{"formula": "CuDyRb₂Cl₆", "sg": "Fm-3m, No. 225", "xc": "HSE06", "net magnetic moment [μB per atom]": 0.50}
{"formula": "InSbTe₄", "sg": "Cmmm, No. 65", "xc": "PBEsol", "volume [Å³ per atom]": 34.8}
{"formula": "PbSi₃C₂Ge₂", "sg": "P3m1, No. 156", "xc": "PBE", "remark": "doubtful: it includes the strain energy of another functional's geometry", "formation energy [eV per atom]": 0.23}
{"formula": "GaSc₂N₃", "sg": "I4/mmm, No. 139", "case": "-2.4% uniaxial strain along [001]", "xc": "PBEsol", "lowest optical phonon at the zone centre (negative if imaginary) [cm⁻¹]": -57.92}
{"formula": "ordered Sn₀.₅Ge₀.₅O₂", "sg": "Cmmm, No. 65", "xc": "PBE", "calculated band gap [eV]": 0.68}
{"formula": "B3 HfN", "observed": "HfN (rock salt, Fm-3m): bulk modulus = 306 GPa", "xc": "PBEsol", "bulk modulus [GPa]": 209}
{"formula": "Zn₃CdS₂Te₂", "sg": "Cmm2, No. 35", "case": "Cmm2 order", "xc": "PBE+D3(BJ)", "volume [Å³ per atom]": 25.3}
{"formula": "MgGeN₂", "sg": "P2₁/c, No. 14", "observed": "MgGeN2 (Pna21): band gap = 4.28 eV (film, optical transmittance)", "xc": "PBEsol", "calculated smallest direct gap [eV]": 2.373}
{"formula": "theta-Al₂O₃", "sg": "C2/m, No. 12", "case": "+1.6% uniaxial strain along [010], other dimensions held", "xc": "PET-OMat-S (machine-learned potential)", "energy relative to the unstrained cell [meV/atom]": 2.998, "uniaxial stress, positive in tension [GPa]": 6.093}
{"formula": "NiPtSi₂", "sg": "Cc, No. 9", "xc": "PET-OMat-S (machine-learned potential)", "formation energy [eV per atom]": -0.56}
{"formula": "In5As4Sb", "sg": "I-4m2", "case": "+0.75% shear strain between [100] and [001]", "xc": "PBEsol", "calculated band gap [eV]": 0.00}
{"formula": "cubic AlSb", "case": "+4.5% biaxial strain in the (111) plane, other dimensions held", "observed": "unstrained AlSb (F-43m): static permittivity = 11 (300 K)", "xc": "PBEsol", "remark": "doubtful", "static dielectric constant": 15.5}